CoNiSi2 (Pmn21) by DFT-PBE -> volume 12.0 Å³ per atom
Pb2Sn2S3Se3 (C2/m) by PBE+D3(BJ) -> volume 24.9 Å³ per atom
Ge3C (No. 156) by DFT-PBEsol -> volume 17.1 Å³ per atom
CuGaSSe (P3m1) by DFT-PBE -> volume 21.4 Å³ per atom
MgO (magnesium oxide) by vdW-DF -> volume 10.0 Å³ per atom [measured: volume 9.33 Å³/atom (298 K, diffraction)]
InGaAsBi (No. 160) by PET-OMat-S (machine-learned potential) -> volume 31.5 Å³ per atom
GaAl5As6 (Pmm2) by DFT-PBE -> volume 23.6 Å³ per atom
ReSTe (No. 216) by PET-OMAD-S+D3(BJ) (machine-learned potential) -> volume 20.1 Å³ per atom [measured: volume 21.11 Å³/atom (296 K, diffraction)]